Computed values

Within PBE, ZrC2 (I41/amd) is found to have a cell volume per atom of 16.9 Å³ per atom. HfO₄Ti (I4̄m2) (-2.4% (001) biaxial strain) was studied in PBEsol, where its theoretical E_g (direct) equals 2.704 eV. Within PBE, CdMgTe₂ (I4̄2d) is found to have an E_f of -0.67 eV/atom. AlO₃Y (R3̄c) was studied in PBE, where its lowest optical phonon frequency at Γ (imaginary shown as negative) equals 44.66 cm^-1. Within PBE+D3(BJ), CdI₄Pb (P3m1) is found to have a lowest optical phonon frequency at Γ (imaginary shown as negative) of 15.76 cm^-1, a mean high-frequency relative permittivity of 5.859 and a static refractive index n(0) averaged over directions of 2.421. KSrH3 (Pm-3m) was studied in GW (G0W0 from PBE), where its theoretical E_g (direct) equals 3.293 eV. Within PET-OMat-S (machine-learned potential), AuAsO2 (R-3m) is found to have a lowest optical phonon frequency at Γ (imaginary shown as negative) of -133.9 cm^-1. Experimentally, unstrained WN2 (R-3m) has a volume of 13.18 Å³/atom (diffraction). Within PET-MAD-S 1.6 (machine-learned potential), WN2 (Fd-3m) (+3% uniaxial strain along [001]) is found to have a cell volume per atom of 25.9 Å³ per atom. Within PET-OMat-S (machine-learned potential), fluorite-type CoSi₂ (Fm3̄m) (pressure: 3 GPa) is found to have a lowest optical phonon frequency at Γ (imaginary shown as negative) of 327.0 cm^-1. CoFe₂Mn (R3m) was studied in PET-OMat-S (machine-learned potential), where its cell volume per atom equals 10.4 Å³ per atom. Measurements on Si0.5Ge0.5 (alloy, amorphous) find an optical gap of 1.45 eV (film, hydrogenated a-Si,Ge:H, about 50 at.% Ge, glow discharge, Tauc plot). SiGe (Ama2) was studied in PBE+rVV10L, where its theoretical bandgap energy equals 0.38 eV. Within PBE+D3, Ag₂CuSn (Pmm2) (+3% biaxial strain in (010), no Poisson relaxation) is found to have a DOS near E_F (about ±0.2 eV) of 0.280 states/eV per atom and a mean in-plane stress (negative in compression) of 4.807 GPa. Experiment gives unstrained CuLaOSe (P4/nmm) a band gap of 2.8 eV (direct). CuLaOSe (P4/nmm) (+2% (110) biaxial strain) was studied in HSE06, where its theoretical E_g (direct) equals 2.592 eV. Within PBEsol, full-Heusler AlCrRu₂ (Fm3̄m) (remark: not the ground state) is found to have a theoretical density of 9.077 g cm⁻³, a mean NN distance of 2.556 angstrom, an a of 5.903 angstrom and a mean distance between the ruthenium site and the 8 closest atoms of 2.556 angstrom. P₄TlY₃Zn (P4̄3m) (-0.8% (001) biaxial strain) was studied in PBE, where its theoretical density equals 4.048 g cm⁻³, its mean NN distance equals 2.637 angstrom, its minimum distance from Zn to its nearest neighbors equals 2.495 angstrom, its longest Zn bond length in the first coordination shell equals 2.495 angstrom and its lattice strain perpendicular to the (001) planes equals 0.797 %. Within PBEsol, TaW₃ (R3̄m) is found to have an E_f of 0.45 eV/atom.